| Formula | Symmetry | Case | Functional | Average volume per atom [A^3/atom] | measured |
|---|---|---|---|---|---|
| Li2O | Pnma, #62 | +1.6% uniaxial strain parallel to [100] | PBEsol | 7.7 | unstrained Li2O (Fm-3m): volume = 8.18 Å³/atom (diffraction) |